Computed values

[DFT-PBEsol] GeSiO4 (space group I-4), -1% biaxial strain in the (001) plane: calculated smallest direct gap = 4.713 eV
[GW (G₀W₀@LDA)] rhombohedral BaTiO3, at 5 GPa: calculated smallest direct gap = 4.288 eV; vs measured: BaTiO3 (tetragonal, P4mm) at ambient pressure: smallest direct gap 3.05 eV (single crystal, 298 K, from k^2 extrapolation, optical absorption edge)
[DFT-PBEsol] cubic ZnS, +2.4% uniaxial strain along [111], other dimensions held: calculated smallest direct gap = 1.929 eV; vs measured: unstrained ZnS (zinc blende, F-43m): band gap 3.7 eV
[WC] Cd2STe (space group P3m1), +3% biaxial strain in the (0001) plane (remark: doubtful: the gap is so narrow that the bands may be crossed or inverted): calculated smallest direct gap = 0.095 eV
[PBE0@PBE] ZnSiN2 (space group R3m): calculated smallest direct gap = 2.717 eV
[DFT-PBEsol] CuGaSSe (space group Cc), +2.4% biaxial strain in the (100) plane: calculated smallest direct gap = 0.214 eV; vs measured: unstrained CuGaSSe (I-42d): optical gap 1.92 eV (absorption)
[DFT-PBEsol] Sc2InGaO6 (space group #146), +2% biaxial strain in the (11-20) plane: calculated smallest direct gap = 3.665 eV
[GW (G₀W₀@PBE)] SiC7 (space group #215): calculated smallest direct gap = 3.997 eV
[DFT-PBE] Al6N5P (space group #8), -3% biaxial strain in the (001) plane, other dimensions held: calculated smallest direct gap = 0.629 eV
[HSE06@PBE] ZrSi3O8 (space group #42), -3% uniaxial strain along [001]: calculated smallest direct gap = 6.619 eV
[GW (G₀W₀@PBE)] NbW2ReS8 (space group #25), +1.6% uniaxial strain along [001]: calculated smallest direct gap = 1.751 eV
[rev-vdW-DF2] tetragonal YNbO4 (space group #88), at 5 GPa: calculated smallest direct gap = 4.011 eV; vs measured: YNbO4 (C2/c) at ambient pressure: optical gap 4.3 eV (luminescence excitation spectrum)
[PBEsol0] Al3NPAs (space group #156), +2% biaxial strain in the (0001) plane, other dimensions held: calculated smallest direct gap = 0.362 eV
[DFT-PBE] cubic CsCdCl3 (space group Pm-3m): calculated smallest direct gap = 2.116 eV; vs measured: CsCdCl3 (P63/mmc): optical gap 4.75 eV (optical absorption)
[revPBE] ZrMoO5 (space group Pm), -0.5% biaxial strain in the (010) plane: calculated smallest direct gap = 1.178 eV
[GW (G₀W₀@PBE)] Al3PSb2 (space group #44): calculated smallest direct gap = 1.508 eV